Simulation summary

We ran PBEsol+SOC on the lithium nickel carbide LiNi₃C (Pm3̄m) and found that its density of states within about 0.2 eV of the Fermi energy is 0.897 states/eV per atom, its maximum site-projected spin moment is 0.155 Bohr magnetons and its max. abs. orbital moment on a single atom is 0.008 Bohr magnetons.

We ran TPSSh on C₄₂H₂₄N₁₆O₂ (P1̄) and found that its calculated band gap is 0.2 eV.

When the magnesium tungsten nitride Mg₃WN₄ (C2/m) (+0.5% equibiaxial strain in (001)) is calculated with MACE-MPA-0 (machine-learned potential), the strain-induced change in total energy is 0.230 meV/atom and the direction-averaged in-plane stress σip (positive for tension) is 0.572 GPa.

When Zr6PdSe2 (P-62m) is calculated with DFT-PBEsol, the lowest zone-centre optic mode frequency (negative when imaginary) is 92.18 cm⁻¹.

We ran TASK on Ag₂HgSiS₂Se₂ (Fmm2) and found that its conduction-band effective mass is 0.19 mₑ.

We ran hybrid DFT (HSE06) on the Pd-Co compound Pd₃Co₂ (Cmmm) (spin spiral with a rotation angle of 120°) (remark: doubtful) and found that its total energy relative to the calculation initialised with parallel magnetic moments is 167.1 meV per Co atom.

When the lithium magnesium cobalt oxide Li₉Mg₂CoO₃ (P3̄m1) is calculated with TM (remark: doubtful: it includes the strain energy of another functional's geometry), the formation enthalpy is -0.7 eV per atom.

When In₂AsPS₆ (Pmmm) is calculated with DFT-PBEsol, the formation enthalpy is -0.1 eV per atom.

We ran DFT (LDA) on cubic Pb₂ScTaO₆ (Fm3̄m) and found that its conduction-band effective mass is 0.26 mₑ.

We ran DFT (r2SCAN) on the lanthanum iron nickel oxide La₂FeNiO₆ (R3̄) (remark: doubtful: the run may have ended in a false, metastable or unconverged electronic or spin state) and found that its mean atomic volume is 11 Å3/atom.

When BeHg3S4 (P-43m) is calculated with DFT-PBEsol, the lowest zone-centre optic mode frequency (negative when imaginary) is 25.77 cm⁻¹ and the optical birefringence (extraordinary minus ordinary) is 0.000.

When the Pd-Au-In compound PdAuIn (I4mm) is calculated with r²SCAN-L, the formation enthalpy is -0.3 eV per atom.

We ran DFT-PBEsol on AlB2-type HfB2 (P6/mmm) (+1% uniaxial strain along [0001]) and found that its density of states within about 0.2 eV of the Fermi energy is 0.102 states/eV per atom, its strain-induced change in total energy is 1.224 meV/atom and its uniaxial stress (tension positive) is 4.285 GPa.

When C16H10ZnN4S4 (C2) (+1% biaxial strain in the (010) plane) is calculated with rVV10, the conduction-band effective mass is 3.11 mₑ.

We ran PET-OMat-S (machine-learned potential) on Be₄Zn₂Se₅Te (P3m1) and found that its formation enthalpy is -0.7 eV per atom.

When the cesium rubidium iridium oxide Cs₂RbIrO₆ (Fm3̄m) is calculated with TASK, the calculated minimum direct energy gap is 0.948 eV.

When IrAgCu2Al4 (P3m1) (+1.6% uniaxial strain along [0001]) is calculated with DFT-PBEsol, the density of states within about 0.2 eV of the Fermi energy is 0.234 states/eV per atom, the strain-induced change in total energy is 2.630 meV/atom and the uniaxial stress (tension positive) is 3.265 GPa.

We ran DFT (r2SCAN) on 2H delafossite AgAlO₂ (-1.2% equibiaxial strain in (112̄0)) and found that its mean atomic volume is 11 Å3/atom. As measured, unstrained AgAlO2 (P63/mmc) has a volume of 11.09 Å³/atom (diffraction).

When BaNbN₂O₈ (P3̄m1) is calculated with MS-B86bl (remark: doubtful: it includes the strain energy of another functional's geometry), the formation enthalpy is -0.8 eV per atom.

When the iridium rhodium silicide IrRhSi₂ (P2₁/m) (+1% equibiaxial strain in (010)) is calculated with OFR2 (remark: doubtful: the average over energy may be far from the value at the Fermi level itself, and can even change the other way), the density of states within about 0.2 eV of the Fermi energy is 0.325 states/eV per atom.

We ran DFT (r2SCAN) on B2Al2NP3 (P3m1) (-1% uniaxial strain along [11-20]) and found that its density of states within about 0.2 eV of the Fermi energy is 0.056 states/eV per atom, its strain-induced change in total energy is 1.156 meV/atom and its uniaxial stress (tension positive) is -2.520 GPa.

We ran r²SCAN+rVV10 on InGa₄P₂As₃ (Imm2) (-4.5% equibiaxial strain in (001)) and found that its calculated band gap is 1.1 eV.

We ran PET-OMat-S (machine-learned potential) on the palladium telluride PdTe (Fm3̄m) (+0.5% equibiaxial strain in (001)) and found that its lowest zone-centre optic mode frequency (negative when imaginary) is 121.5 cm⁻¹.

We ran DFT (r2SCAN) on the Ta-V-W compound Ta₂VW₃ (P4/mmm) and found that its formation enthalpy is -0.1 eV per atom.